crystal	system	method	calculated max. energy gap near EF [eV]	calculated E_gap (HOMO-LUMO) [eV]	M_tot per cell [μB]	highest spin moment of any atom [μB]	measured
scheelite lutetium orthovanadate	Gd_Lu, 1-in-4 replacement	HSEsol	4.381	4.381	7	6.886	undoped LuVO4 (I41/amd): band gap 3.87 eV (luminescence excitation spectra)